Au2Y5 (C2/c), (111) face
functional: DFT-r2SCAN
surface energy γ: 1.17 J m-2

half-Heusler lithium zinc antimonide
functional: derived from AFQMC on cohesion (with the RPA's size correction)
electron correlation contribution to the cohesive energy: 1.25 eV atom⁻¹

Ni3Fe7 (P4/mmm)
functional: DFT-r2SCAN
E_form: -0.04 eV atom⁻¹

antiperovskite PdCo3N, (310) face
functional: DFT-r2SCAN
surface energy γ: 2.06 J m-2

A-site-ordered perovskite Mn4Cu3CaO12
functional: DFT-r2SCAN
largest site-resolved magnetic moment: 2.42 μB
saturation magnetic polarisation Js: 0.57 T

zircon-type ScAsO4 (I41/amd)
functional: diffusion Monte Carlo on cohesion (with LDA's fixed nodes)
cohesive energy E_coh from diffusion quantum Monte Carlo: 5.59 eV atom⁻¹

Ga2Ir3Nd (P6/mmm)
functional: DFT-r2SCAN
modulus of elasticity in shear: 94.1 GPa
modulus of elasticity in tension: 242 GPa

V2SiO5 (I41/amd), (102) face
functional: DFT-r2SCAN
remark: may be polar
surface energy γ: 1.66 J m-2

LaPS (Pnma)
functional: DFT-HSE06
net magnetization: 0.00 μ_B/atom

ZnNa4O3 (Cc)
functional: r²SCAN+U
bulk modulus K: 52 GPa

Fe7Ge (R-3m), double counting: fixed, bands: r2scan, kelvin: 600
functional: r²SCAN+DMFT at 600 K with a fixed double counting, paramagnetic
paramagnetic DMFT band gap: 0.0 eV
largest persistent on-site moment along one axis in the paramagnetic DMFT solution: 2.23 μB
highest DMFT-calculated instantaneous local moment along the quantization axis: 2.55 μB

clinokurchatovite (MgCaB2O5)
functional: diffusion Monte Carlo on cohesion (with LDA's fixed nodes)
cohesive energy E_coh from diffusion quantum Monte Carlo: 6.28 eV atom⁻¹

Ni3Ti5 (P4/mmm)
functional: r²SCAN+rVV10
remark: the magnetic order is undecided
net magnetization: 0.00 μ_B/atom

ordered MgSn0.5Ge0.5N2 (Pmn21)
functional: AFQMC on cohesion (with the RPA's size correction)
AFQMC atomization energy per atom: 4.371 eV atom⁻¹
ratio of the correlation contribution to the total cohesive energy: 48 %

NiTi5Sb3 (P63/mcm)
functional: DFT-r2SCAN
E_form: -0.57 eV atom⁻¹

Mg3(BO3)F3 (P63/m)
functional: DFT-r2SCAN
calculated band gap Eg: 6.42 eV

BeTi4N2 (Cmcm), temperature: 300
functional: Boltzmann equation in PET-MAD, on a structure that the potential relaxed and DFT didn't
remark: without scattering by electrons; metallic, and in good metals electrons carry most of the heat; the lattice part leaves out scattering by electrons, so may be too high
directionally averaged lattice contribution to the thermal conductivity at 300 K (MLFF + BTE): 35.48 W/(m·K)
lattice thermal conductivity (LTC) along the highest-LTC direction, MLFF-based BTE, 300 K: 46.84 W/(m·K)
phonon thermal conductivity κph in the direction where it is lowest, from the Boltzmann equation with an ML potential at 300 K: 28.19 W/(m·K)
highest-to-lowest directional ratio of lattice thermal conductivity κl at 300 K obtained by solving the BTE with a machine learning potential (MLP): 1.66
mean lattice contribution to the thermal conductivity at 300 K with all elements monoisotopic (Boltzmann equation, machine-learnt potential): 38.15 W/(m·K)
κL along a at 300 K (MLIP, BTE): 46.84 W/(m·K)

Mn6Co5Ge (Cmmm)
functional: DFT-r2SCAN
bulk modulus K: 104 GPa

Sb6O13 (Cm), (010) face
functional: r²SCAN+rVV10
valence band maximum below the vacuum level: 5.80 eV

L21 InAu2Sc, (111) face
functional: DFT-r2SCAN
work function: 4.48 eV

ZnAl2O4 spinel (Fd-3m)
functional: DFT-HSE06
calculated minimum vertical gap between the valence and conduction bands: 5.99 eV

CaPbZr2O6 (Pmc21)
functional: r²SCANh
ε(0): 41.2
experiment: Pb0.5Ca0.5ZrO3 (alloy): static permittivity = 74 (ceramic, microwave frequency)

GaTiFe2 (Fm-3m), (111) face
functional: DFT-r2SCAN
surface energy γ: 1.91 J m-2

cubic lanthanum oxide (Ia-3)
functional: DFT-r2SCAN
cell volume per atom: 18.4 Å³ per atom
experiment: volume = 18.62 Å³/atom (diffraction)

AuSiP (R3m), (01-12) face
functional: DFT-r2SCAN
remark: may be polar
surface energy γ: 1.06 J m-2

Cd5TeSe4 (P3m1)
functional: G₀W₀@r²SCAN (with r²SCAN's spin-orbit coupling added)
calculated spin-orbit-corrected G0W0 minimum direct gap: 0.78 eV
calculated G₀W₀+SOC gap difference Eg(direct) − Eg(fundamental): 0.00 eV

GeSeS (I212121)
functional: DFT-r2SCAN
net magnetization: 0.00 μ_B/atom

YReFe11 (Imm2), (011) surface
functional: DFT-r2SCAN
surface energy γ: 2.13 J m-2

tetragonal PdO (P42/mmc)
functional: DFT-r2SCAN
ρ: 8.13 g/cc
ΔE vs. competing phases: -128 meV atom⁻¹
E_coh per atom: 4.06 eV atom⁻¹
experiment: density = 8.3 g/cm³, cohesive energy = 741 kJ/mol (heats of formation)

Al2CS (I-42d), (112) surface
functional: DFT-r2SCAN
remark: may be polar
surface energy γ: 2.19 J m-2

Pt2Rh4Ce2B (P4/mmm)
functional: DFT-r2SCAN
bulk modulus K: 190 GPa

CoMgAs2O7 (C2)
functional: the RPA on the spins' coupling (on r²SCAN+U's orbitals)
remark: too small to rank the orders
E_AFM − EFM (RPA): -1 meV per magnetic atom